DFT results

We ran PET-OMAD-S (machine-learned potential) on ordered HgS$_{0.8}$Te$_{0.2}$ (I$\bar{4}$m2) and found that its Hill-averaged shear modulus G$_{H}$ is 13.21 GPa, its Young's modulus E in the Hill approximation is 36.60 GPa, its C$_{11}$ is 77.73 GPa, its C$_{12}$ is 34.66 GPa, its C$_{13}$ is 48.00 GPa and its C$_{33}$ is 61.53 GPa.
We ran PBEsol+D3 on ordered Na$_{0.5}$Li$_{1.5}$Se (P$\bar{4}$m2) and found that its Hill-averaged shear modulus G$_{H}$ is 19.87 GPa, its Young's modulus E in the Hill approximation is 50.26 GPa, its C$_{11}$ is 65.38 GPa, its C$_{12}$ is 20.65 GPa and its C$_{13}$ is 20.63 GPa.
We ran MACE-MPA-0+D3(BJ) (machine-learned potential) on AgAlTe$_{2}$ (P3m1) and found that its Hill-averaged shear modulus G$_{H}$ is 8.33 GPa, its Young's modulus E in the Hill approximation is 23.80 GPa, its C$_{11}$ is 71.77 GPa, its C$_{12}$ is 46.46 GPa, its C$_{13}$ is 41.84 GPa and its C$_{33}$ is 100.4 GPa.
We ran PET-OMat-S (machine-learned potential) on ErAl2 (P6/mmm) and found that its Hill-averaged shear modulus G$_{H}$ is 59.07 GPa, its Young's modulus E in the Hill approximation is 141.4 GPa, its C$_{11}$ is 161.7 GPa, its C$_{12}$ is 39.72 GPa, its C$_{13}$ is 49.25 GPa and its C$_{33}$ is 109.0 GPa.
We ran PET-MAD-S 1.6 (machine-learned potential) on TiRu$_{2}$P$_{2}$ (I4/mmm) and found that its Hill-averaged shear modulus G$_{H}$ is 92.38 GPa, its Young's modulus E in the Hill approximation is 239.8 GPa, its C$_{11}$ is 335.1 GPa, its C$_{12}$ is 129.5 GPa, its C$_{13}$ is 113.4 GPa and its C$_{33}$ is 400.9 GPa.
When RbCdSbF6 (P312) is calculated with DFT (PBEsol), the Hill-averaged shear modulus G$_{H}$ is 5.45 GPa, the Young's modulus E in the Hill approximation is 15.19 GPa, the C$_{11}$ is 44.85 GPa, the C$_{12}$ is 39.32 GPa and the C$_{13}$ is 16.27 GPa.
We ran DFT-LDA on Hg4S2SeTe (I-4) and found that its Hill-averaged shear modulus G$_{H}$ is 15.05 GPa, its Young's modulus E in the Hill approximation is 41.54 GPa, its C$_{11}$ is 68.89 GPa, its C$_{12}$ is 52.17 GPa, its C$_{13}$ is 52.60 GPa and its C$_{33}$ is 68.81 GPa.
When ZrSi$_{3}$C$_{4}$ (P$\bar{4}$m2) is calculated with PET-MAD-S 1.6 (machine-learned potential) (remark: doubtful: the cell is unstable against strain in DFT), the Hill-averaged shear modulus G$_{H}$ is 94.01 GPa, the Young's modulus E in the Hill approximation is 242.4 GPa, the C$_{11}$ is 414.3 GPa, the C$_{12}$ is 21.79 GPa, the C$_{13}$ is 130.5 GPa and the C$_{33}$ is 333.7 GPa.
In experiments on SrY2O4 (CaFe2O4 type, orthorhombic, Pnma), the Young's modulus is 162 GPa (ceramic, 298 K, about 99% dense, ultrasonic pulse-echo). In experiments on SrY2O4 (Pnma), the shear modulus is 64 GPa (polycrystal, 99% dense, ultrasonic pulse-echo). When SrY2O4 (Fd-3m) is calculated with SevenNet-l3i5 (machine-learned potential), the Hill-averaged shear modulus G$_{H}$ is 39.98 GPa, the Young's modulus E in the Hill approximation is 106.7 GPa, the C$_{11}$ is 140.8 GPa, the C$_{12}$ is 90.36 GPa, the C$_{44}$ is 54.45 GPa and the maximum phonon frequency at Γ (simulation cell) is 535.2 cm⁻¹.
We ran DFT (PBEsol) on BaCuSb (P$\bar{6}$m2) and found that its Hill-averaged shear modulus G$_{H}$ is 30.95 GPa, its Young's modulus E in the Hill approximation is 77.10 GPa, its C$_{11}$ is 105.6 GPa, its C$_{12}$ is 39.28 GPa, its C$_{13}$ is 23.82 GPa and its C$_{33}$ is 78.43 GPa.
We ran DFT (PBEsol) on In$_{7}$As$_{6}$Sb (R3m) and found that its Hill-averaged shear modulus G$_{H}$ is 24.58 GPa, its Young's modulus E in the Hill approximation is 63.90 GPa, its C$_{11}$ is 90.47 GPa, its C$_{12}$ is 37.46 GPa, its C$_{13}$ is 31.22 GPa and its C$_{33}$ is 97.83 GPa.
We ran DFT (PBEsol) on Li$_{3}$YP$_{2}$ (P$\bar{3}$m1) and found that its Hill-averaged shear modulus G$_{H}$ is 56.36 GPa, its Young's modulus E in the Hill approximation is 131.4 GPa, its C$_{11}$ is 150.0 GPa, its C$_{12}$ is 27.19 GPa, its C$_{13}$ is 24.36 GPa and its C$_{33}$ is 138.9 GPa.
When CaPdRuSiGe (C222$_{1}$) is calculated with PET-OMat-S (machine-learned potential), the Hill-averaged shear modulus G$_{H}$ is 57.54 GPa, the Young's modulus E in the Hill approximation is 145.9 GPa, the maximum phonon frequency at Γ (simulation cell) is 351.8 cm⁻¹, the mixing enthalpy with respect to I$\bar{4}$m2 CaPdRuGe$_{2}$ and I$\bar{4}$m2 CaPdRuSi$_{2}$ is -2.798 meV atom⁻¹, the Poisson's ratio (Hill) is 0.268 and the polycrystalline longitudinal sound velocity is 5.296 km s⁻¹.
When Ag$_{2}$SnSTe$_{2}$ (Cmc2$_{1}$) is calculated with optPBE-vdW, the Hill-averaged shear modulus G$_{H}$ is 10.12 GPa, the Young's modulus E in the Hill approximation is 27.84 GPa, the maximum phonon frequency at Γ (simulation cell) is 254.4 cm⁻¹, the Poisson's ratio (Hill) is 0.376, the polycrystalline longitudinal sound velocity is 3.049 km s⁻¹ and the polycrystalline shear wave velocity is 1.359 km s⁻¹.
We ran PET-MAD-S 1.6 (machine-learned potential) on Mg$_{2}$Cd$_{2}$SeS$_{3}$ (P1) and found that its Hill-averaged shear modulus G$_{H}$ is 17.42 GPa, its Young's modulus E in the Hill approximation is 47.19 GPa, its maximum phonon frequency at Γ (simulation cell) is 356.7 cm⁻¹, its mixing enthalpy with respect to P1 MgCdS$_{2}$ and P1 MgCdSe$_{2}$ is 2.315 meV atom⁻¹, its Poisson's ratio (Hill) is 0.355 and its polycrystalline longitudinal sound velocity is 4.476 km s⁻¹.
We ran PET-OMAD-S (machine-learned potential) on Cs$_{3}$RbNa$_{2}$Sb$_{2}$ (P3m1) and found that its Hill-averaged shear modulus G$_{H}$ is 7.26 GPa, its Young's modulus E in the Hill approximation is 18.13 GPa, its C$_{11}$ is 24.18 GPa, its C$_{12}$ is 8.41 GPa, its C$_{13}$ is 6.96 GPa and its C$_{33}$ is 17.00 GPa.
We ran PET-MAD-S 1.6 (machine-learned potential) on HgSiF$_{6}$ (R$\bar{3}$) and found that its Hill-averaged shear modulus G$_{H}$ is 12.43 GPa, its Young's modulus E in the Hill approximation is 32.84 GPa, its C$_{11}$ is 47.48 GPa, its C$_{12}$ is 11.88 GPa, its C$_{13}$ is 26.35 GPa and its C$_{33}$ is 61.70 GPa.
When Cd$_{3}$Hg$_{2}$Se$_{2}$Te$_{3}$ (R3m) is calculated with DFT (PBEsol), the Hill-averaged shear modulus G$_{H}$ is 14.15 GPa, the Young's modulus E in the Hill approximation is 38.42 GPa, the C$_{11}$ is 68.29 GPa, the C$_{12}$ is 35.59 GPa, the C$_{13}$ is 31.03 GPa and the C$_{33}$ is 71.63 GPa.
When MoNiCu2 (P4mm) is calculated with PET-OMat-S (machine-learned potential), the Hill-averaged shear modulus G$_{H}$ is 70.98 GPa, the Young's modulus E in the Hill approximation is 187.8 GPa, the C$_{11}$ is 311.3 GPa, the C$_{12}$ is 88.90 GPa, the C$_{13}$ is 144.8 GPa and the C$_{33}$ is 216.0 GPa.
When CaNi$_{2}$AgZn$_{2}$ (P$\bar{3}$m1) is calculated with SevenNet-l3i5 (machine-learned potential), the Hill-averaged shear modulus G$_{H}$ is 31.84 GPa, the Young's modulus E in the Hill approximation is 82.99 GPa, the C$_{11}$ is 151.5 GPa, the C$_{12}$ is 73.99 GPa, the C$_{13}$ is 42.44 GPa and the C$_{33}$ is 72.57 GPa.
We ran DFT (PBEsol) on Pb$_{4}$CdHgS$_{4}$Se$_{2}$ (P1) and found that its Hill-averaged shear modulus G$_{H}$ is 18.65 GPa, its Young's modulus E in the Hill approximation is 48.26 GPa, its maximum phonon frequency at Γ (simulation cell) is 255.3 cm⁻¹, its mixing enthalpy with respect to Cm Pb$_{2}$CdS$_{2}$Se and Cm Pb$_{2}$HgS$_{2}$Se is 0.296 meV atom⁻¹, its Poisson's ratio (Hill) is 0.293 and its polycrystalline longitudinal sound velocity is 2.887 km s⁻¹.
We ran PET-OMAD-S (machine-learned potential) on LuPt$_{3}$B (P4mm) and found that its Hill-averaged shear modulus G$_{H}$ is 50.89 GPa, its Young's modulus E in the Hill approximation is 140.2 GPa, its C$_{11}$ is 244.4 GPa, its C$_{12}$ is 174.6 GPa, its C$_{13}$ is 154.6 GPa and its C$_{33}$ is 251.1 GPa.
When Sr$_{3}$Sc$_{4}$O$_{9}$ (R$\bar{3}$) is calculated with rigid-ion Morse (force field), the Hill-averaged shear modulus G$_{H}$ is 66.33 GPa, the Young's modulus E in the Hill approximation is 170.9 GPa, the C$_{11}$ is 231.8 GPa, the C$_{12}$ is 97.52 GPa, the C$_{13}$ is 71.20 GPa and the C$_{33}$ is 267.7 GPa.
When Cu3Co4Ge2 (P-3m1) is calculated with PET-OMat-S (machine-learned potential), the Hill-averaged shear modulus G$_{H}$ is 52.60 GPa, the Young's modulus E in the Hill approximation is 142.9 GPa, the C$_{11}$ is 279.3 GPa, the C$_{12}$ is 130.4 GPa, the C$_{13}$ is 99.84 GPa and the C$_{33}$ is 296.8 GPa.
We ran PET-MAD-S 1.6 (machine-learned potential) on Ba2SrY (Pmmm) and found that its Hill-averaged shear modulus G$_{H}$ is 6.46 GPa, its Young's modulus E in the Hill approximation is 16.79 GPa, its Poisson's ratio (Hill) is 0.300, its polycrystalline longitudinal sound velocity is 2.436 km s⁻¹, its polycrystalline shear wave velocity is 1.302 km s⁻¹ and its Debye characteristic temperature from elastic data is 118.2 K.
When Mo$_{3}$SiGe$_{5}$ (C2) is calculated with MACE-MPA-0 (machine-learned potential), the Hill-averaged shear modulus G$_{H}$ is 111.1 GPa, the Young's modulus E in the Hill approximation is 277.9 GPa, the maximum phonon frequency at Γ (simulation cell) is 305.5 cm⁻¹, the mixing enthalpy with respect to P6222 MoSi$_{2}$ and P6222 MoGe$_{2}$ is 18.68 meV atom⁻¹, the Poisson's ratio (Hill) is 0.251 and the polycrystalline longitudinal sound velocity is 6.344 km s⁻¹.
We ran PET-OMAD-S (machine-learned potential) on Mg$_{3}$ZnSTe$_{3}$ (R3m) and found that its Hill-averaged shear modulus G$_{H}$ is 14.74 GPa, its Young's modulus E in the Hill approximation is 39.59 GPa, its C$_{11}$ is 65.84 GPa, its C$_{12}$ is 34.95 GPa, its C$_{13}$ is 27.35 GPa and its C$_{33}$ is 67.24 GPa.
When Ga$_{3}$PAsSb (Cm) is calculated with PET-OMAD-S (machine-learned potential), the Hill-averaged shear modulus G$_{H}$ is 37.57 GPa, the Young's modulus E in the Hill approximation is 93.62 GPa, the Poisson's ratio (Hill) is 0.246, the hardness (Vickers, empirical estimate) is 5.673 GPa, the polycrystalline longitudinal sound velocity is 4.654 km s⁻¹ and the polycrystalline shear wave velocity is 2.701 km s⁻¹.
When Ag3Pt (I4/mmm) is calculated with PET-MAD-S 1.6 (machine-learned potential), the Hill-averaged shear modulus G$_{H}$ is 33.77 GPa, the Young's modulus E in the Hill approximation is 92.15 GPa, the C$_{11}$ is 143.2 GPa, the C$_{12}$ is 94.75 GPa, the C$_{13}$ is 102.2 GPa and the C$_{33}$ is 133.9 GPa.
Experiment gives MnNi4 (alloy, Fm-3m) a Young's modulus of 191 GPa (nanoindentation). We ran MACE-MPA-0 (machine-learned potential) on MnNi$_{4}$ (I4/m) and found that its Hill-averaged shear modulus G$_{H}$ is 82.46 GPa, its Young's modulus E in the Hill approximation is 213.2 GPa, its C$_{11}$ is 257.9 GPa, its C$_{12}$ is 107.5 GPa, its C$_{13}$ is 143.4 GPa and its C$_{33}$ is 240.1 GPa.
We ran PET-MAD-S 1.6 (machine-learned potential) on Zr4AlAsN2 (P-6m2) and found that its Hill-averaged shear modulus G$_{H}$ is 98.94 GPa, its Young's modulus E in the Hill approximation is 241.4 GPa, its C$_{11}$ is 252.4 GPa, its C$_{12}$ is 62.88 GPa, its C$_{13}$ is 105.1 GPa and its C$_{33}$ is 245.2 GPa.
We ran DFT (PBEsol) on Sc$_{4}$N$_{2}$O$_{3}$ (C2/m) and found that its Hill-averaged shear modulus G$_{H}$ is 81.67 GPa, its Young's modulus E in the Hill approximation is 208.1 GPa, its Poisson's ratio (Hill) is 0.274, its polycrystalline longitudinal sound velocity is 8.233 km s⁻¹ and its polycrystalline shear wave velocity is 4.591 km s⁻¹.